First-principles data

formula & symmetry & system & method & remark & highest zone-center phonon [cm-1] & experiment \\
\hline
ζ′-Au$_{5}$Sn & - & +1.5% axial strain in the [0001] direction & r2SCAN & without LO-TO splitting & 126 & - \\
tetragonal Sc$_{2}$Se & I4/mmm, #139 & cell parameters taken from Sc$_{2}$Te & r2SCAN & without LO-TO splitting & 276 & - \\
trigonal Ag$_{2}$CoInPd & P3m1, #156 & (0001) plane strained biaxially by +0.8% & PBEsol & without LO-TO splitting & 207 & - \\
rhombohedral InSTeY & R3m, #160 & - & PBEsol & without LO-TO splitting & 228 & - \\
monoclinic AgHfNbO$_{5}$ & C2/c, #15 & cell parameters taken from AgHfVO$_{5}$ & PBEsol & without LO-TO splitting & 938 & - \\
tetragonal Ag$_{2}$ScSi$_{2}$ & I4/mmm, #139 & - & HSE06 & without LO-TO splitting & 542 & - \\
tetragonal BaMgSb & I4/mmm, #139 & - & r2SCAN & without LO-TO splitting & 213 & - \\
tetragonal AgCuGeTe$_{4}$Zn & I-4, #82 & (001) plane strained biaxially by +1.5% & r2SCAN & without LO-TO splitting & 214 & - \\
trigonal Br$_{6}$GeSbTl & P312, #149 & - & PET-OMat-S (machine-learned potential) & without LO-TO splitting & 171 & - \\
triclinic AlGa$_{3}$Se$_{6}$ & P1, #1 & - & PBEsol & without LO-TO splitting & 393 & - \\
tetragonal CCa$_{2}$CdIr & P4/mmm, #123 & - & PET-OMat-S (machine-learned potential) & without LO-TO splitting & 739 & - \\
tetragonal Al$_{2}$Se$_{5}$ & I4/m, #87 & under uniaxial strain of +2% in the [100] direction, other dimensions fixed & PBEsol & without LO-TO splitting & 399 & - \\
trigonal Ag$_{2}$F$_{6}$Zr & P-31m, #162 & - & PBEsol & without LO-TO splitting & 574 & - \\
tetragonal CuKNa$_{4}$O$_{2}$Se & P4/mmm, #123 & -1.5% axial strain in the [001] direction & r2SCAN & without LO-TO splitting & 682 & - \\
tetragonal C$_{4}$NbV$_{4}$ & I4/m, #87 & - & GFN1-xTB (tight binding) & without LO-TO splitting & 604 & - \\
rhombohedral Pb$_{2}$SSe$_{3}$Zn$_{2}$ & R3m, #160 & - & PBEsol & without LO-TO splitting & 247 & - \\
monoclinic AlNaSe$_{2}$ & C2/c, #15 & biaxially strained by +1.6% in the (001) plane, cell otherwise fixed & PBEsol & without LO-TO splitting & 407 & - \\
Ca2Au3 & P-3m1 & - & WC & without LO-TO splitting & 208 & - \\
trigonal In$_{4}$N$_{2}$PSb & P3m1, #156 & (0001) plane strained biaxially by -3% & CHGNet 0.3.0 (machine-learned potential) & doubtful: it relaxed to a cell whose proportions differ from the given one's by over 8%; without LO-TO splitting & 409 & - \\
Co2Fe & C2/c & - & SevenNet-0 (machine-learned potential) & without LO-TO splitting & 242 & - \\
trigonal HfMoTe$_{6}$Zr & P3m1, #156 & - & r2SCAN+rVV10 & without LO-TO splitting & 236 & - \\
cubic AgTa$_{3}$ & Pm-3n, #223 & - & PET-OMAD-S (machine-learned potential) & without LO-TO splitting & 227 & - \\
orthorhombic Ag$_{8}$BaLa$_{2}$Sr & Immm, #71 & - & PET-MAD-S 1.6 (machine-learned potential) & without LO-TO splitting & 153 & - \\
orthorhombic LaO$_{4}$Ta & - & - & PBEsol & without LO-TO splitting & 817 & LaO4Ta (P21/c): highest zone-centre phonon 832 cm⁻¹ (polycrystal, 97.5% dense, infrared reflectivity fit) \\